Calculated properties

Formula	Space group	System	Method	Remark	E_form [eV/atom]	expt.
orthorhombic W-Cu-Pt compound W2CuPt	Pmm2	-	DFT (r2SCAN)	-	0.06	-
ReSSe	-	2D form	DFT (r2SCAN)	doubtful: it includes the strain energy of another functional's geometry	-0.34	-
tetragonal ZrTa7C8 (zirconium tantalum carbide)	I4/mmm	-	MACE-MPA-0 (machine-learned potential)	-	-0.69	-
monoclinic TaZrPt2Te8 (tantalum zirconium platinum telluride)	P2/m	-	AM05	doubtful: it relaxed to a cell whose proportions differ from the given one's by over 8%	-0.30	-
tetragonal MnMg2S3 (manganese magnesium sulfide)	I-4m2	-	DFT (PBEsol)	-	-1.12	-
tetragonal InVO4 (indium orthovanadate)	P-421m	-	DFT (PBE)	-	-1.79	-
orthorhombic TiSiC2	Ima2	-	DFT (PBE)	doubtful: it includes the strain energy of another functional's geometry	-0.10	-
Li2Cd2NP	R3m	-	DFT (PBE)	doubtful: it includes the strain energy of another functional's geometry	-0.14	-
ZnSnO2	P21/m	-	DFT-LDA	doubtful: it includes the strain energy of another functional's geometry	-1.45	-
monoclinic Ga2ScInN4 (gallium scandium indium nitride)	P2/m	-	MACE-MPA-0 (machine-learned potential)	-	-0.40	-
trigonal Sc3YIn2B3N9	P31m	-	SevenNet-0 (machine-learned potential)	-	-0.80	-
PbSi7	R3m	-	DFT (PBEsol)	-	0.18	-
wurtzite boron monophosphide	-	-	DFT (r2SCAN)	doubtful: it includes the strain energy of another functional's geometry	-0.47	BP (F-43m): formation enthalpy -115 kJ/mol (give or take 0.024, from β-rhombohedral boron and white phosphorus, at 298 K, by fluorine combustion calorimetry)
HfZrTi2Si4	Pmmm	-	DFT (PBE)	doubtful: it includes the strain energy of another functional's geometry	-0.49	-
trigonal Mg2SSe	P3m1	-	DFT (PBE)	doubtful: it includes the strain energy of another functional's geometry	-1.33	-
rhombohedral Pb5C4Ge	R3m	-	DFT-LDA	-	1.33	-
cubic La3Pt3As4 (lanthanum platinum arsenide)	I-43d	-	MACE-MPA-0 (machine-learned potential)	-	-1.11	-
orthorhombic Ba3MgSn4O12 (barium magnesium tin oxide)	Pmm2	-	DFT (PBEsol)	-	-2.18	-
monoclinic Ti-V-Ni-Al compound Ti3VNi2Al6	P2/m	-	DFT (PBEsol)	-	-0.43	-
orthorhombic ScFeSi (scandium iron silicide)	Pnma	-	DFT (PBE)	-	-0.68	-
orthorhombic Ru-Co-Ni compound Ru3Co4Ni	Amm2	-	SevenNet-l3i5 (machine-learned potential)	-	0.12	-
rhombohedral BiTiO3 (bismuth titanium oxide)	R-3c	-	DFT (r2SCAN)	-	-2.17	-
hexagonal ScBN2	P-6m2	-	SevenNet-l3i5 (machine-learned potential)	doubtful: it includes the strain energy of another functional's geometry	0.22	-
trigonal In2GaP2As	P3m1	-	LAK	-	-0.44	-